| crystal | symmetry | experiment | functional | mean atomic volume [Å3/atom] |
|---|---|---|---|---|
| CeCo3B2 | P6/mmm, hexagonal | volume 11.23 Å³/atom (diffraction) | optB86b-vdW | 10.9 |
| Cs2KMnF6 | Fm-3m, cubic | - | r2SCAN+D3 | 18.2 |
| phenacite-type Li2WO4 | - | volume 13.61 Å³/atom (diffraction) | DFT-PBEsol | 13.6 |
| TeCl4 | C2/c | volume 30.23 Å³/atom (diffraction) | r2SCAN+D3 | 29.7 |
| clausthalite (PbSe) | - | volume 28.67 Å³/atom (298 K, diffraction) | revPBE+D3 | 28.5 |
| CaZn2P2 | P-3m1, trigonal | volume 19.31 Å³/atom (diffraction) | SCAN | 18.8 |
| MoBr3 | Pmmn, orthorhombic | volume 28.53 Å³/atom (diffraction) | HSEsol | 31.1 |
| danburite (CaSi2B2O8) | - | volume 10.45 Å³/atom (298 K, diffraction) | PBE0 | 10.5 |
| AgInTe2 | I-42d | volume 33.02 Å³/atom (diffraction) | MS2 | 33.1 |
| CoP2 | P21/c | - | AM05 | 12.5 |
| Rb(H2SeO3)(HSeO3) | P212121 | volume 13.74 Å³/atom (diffraction) | DFT-PBEsol | 13.7 |
| Eu2O2(SO4) | C2/c, monoclinic | volume 12.36 Å³/atom (diffraction) | HSE06+D3 | 12.1 |
| rock-salt YN | - | volume 14.65 Å³/atom (diffraction) | r2SCAN+D3 | 14.5 |
| rock-salt YSb | Fm-3m, cubic | volume 29.28 Å³/atom (diffraction) | PBE+D3 | 28.7 |
| TiCl4 | P21/c | volume 29.62 Å³/atom (150 K, diffraction) | vdW-DF2 | 31.1 |
| marcasite-type OsP2 | - | volume 14.45 Å³/atom (120 K, diffraction) | HSE06+D3 | 14.1 |
| monoclinic Nd2Ti2O7 | P21, monoclinic | volume 12.25 Å³/atom (diffraction) | HSE06+D3 | 12.0 |
| 2-MnP4 | P-1 | volume 14.61 Å³/atom (diffraction) | MS2 | 14.5 |
| LiCa3OsO6 | R-3c, rhombohedral | volume 12.17 Å³/atom (290 K, diffraction) | r2SCAN+D4 | 12.0 |
| layered perovskite Sr2RuO4 | I4/mmm, tetragonal | volume 13.55 Å³/atom (100 K, diffraction) | HSEsol | 13.2 |
| A15 Cr3Si | - | volume 11.81 Å³/atom (diffraction) | r2SCANh | 14.2 |
| C15 YFe2 | - | - | r2SCAN+D3 | 16.3 |
| cubic CaZrO3 | - | volume 12.99 Å³/atom (diffraction) | r2SCAN+D4 | 13.8 |
| YCrO4 | I41/amd | volume 13.17 Å³/atom (diffraction) | vdW-DF3-opt2 | 13.2 |
| hexagonal La2O2S | P-3m1 | volume 19.70 Å³/atom (diffraction) | DFT-PBEsol | 19.2 |
| orthorhombic Sb2S3 | - | volume 24.22 Å³/atom (128 K, diffraction) | vdW-DF2 | 28.7 |
| MoSi2-type Hf2Cu | - | volume 18.64 Å³/atom (diffraction) | optB88-vdW | 18.6 |
| marcasite-type RuAs2 | Pnnm, orthorhombic | volume 16.61 Å³/atom (diffraction) | revPBE+D3 | 16.3 |
| Gd4GaSbS9 | Aea2 | volume 22.16 Å³/atom (293 K, diffraction) | PBE0 | 22.6 |
| Ni2VGa | Fm-3m | volume 12.23 Å³/atom (diffraction) | optB88-vdW | 12.2 |
| lacunar spinel GaV4Se8 | F-43m, cubic | volume 20.02 Å³/atom (diffraction) | rVV10 | 21.1 |
| BaSO4 | Pnma | volume 14.44 Å³/atom (293 K, diffraction) | PBEsol, at 300 K with vibrations, on the crystal relaxed again in that | 14.6 |